Simulation summary

* HfGa2-type Al₂Ti(001) slab, 18.1-Å-thick slab: PBE (remark: doubtful: it includes the strain energy of another functional's geometry) surface energy 1.58 J/m2
* GeSiO4 (space group P2/c), (001) surface, 9.3 Å film: PBE surface energy 1.17 J/m2
* Al₃C₄GaLi₄ (space group No. 215): PET-OMAD-S (machine-learned potential) shear modulus (Hill average) 124.4 GPa, Young's modulus (Hill average) 283.9 GPa, highest zone-centre vibration of the computed cell 652.5 cm⁻¹, energy of mixing from LiGaC and LiAlC in the F-43m structure 0.253 meV/atom, Poisson's ratio (Hill average) 0.141, longitudinal speed of sound in a polycrystal 9.674 km/s
* Ge₆PbSi₄Sn (space group No. 8): PBE formation energy 0.10 eV/atom
* AgF₄Y (space group No. 166): PBE calculated band gap 2.38 eV
* VNiSi (space group F-43m): optB86b-vdW (remark: doubtful) density of states within about 0.4 eV of the Fermi level 1.010 states/eV per atom, spin polarisation near the Fermi level 66.31 %
* NiTh (space group No. 62): r2SCAN lattice constant a 14.15 Å, lattice constant b 4.234 Å, lattice constant c 5.754 Å, density 11.20 g/cm³, mean distance to the nearest neighbour 2.817 Å, shortest distance between two atoms 2.760 Å [expt.: a = 14.146, b = 4.286, c = 5.702 Å (diffraction, on the paper's own axes)]
* S₄Se₂W₃ (space group No. 8), Cl dopant on a S site (site 1 of 4), 5% Cl substitution: GFN1-xTB (tight binding) calculated widest gap near the Fermi level 1.159 eV, calculated gap between filled and empty levels 0.000 eV
* LiBGeO4 (space group I-4), (100) surface, 4.5 Å film: r2SCAN electron affinity 4.64 eV
* 2H-tin disulfide (space group No. 164), atomically thin sheet, 2 monolayers: PBE+D3(BJ) ionization potential 6.74 eV [expt.: SnS2 (P-3m1): ionisation energy 6.44 eV (single crystal, 300 K, slight surface contamination, possible band bending, XPS)]
* paraelectric cesium dihydrogen phosphate: r2SCAN volume 14.5 Å³/atom [expt.: volume 14.67 Å³/atom (diffraction)]
* AlBN₂(11-20) slab (space group No. 156), 4.3-Å-thick slab: r2SCAN+rVV10 ionization potential 5.15 eV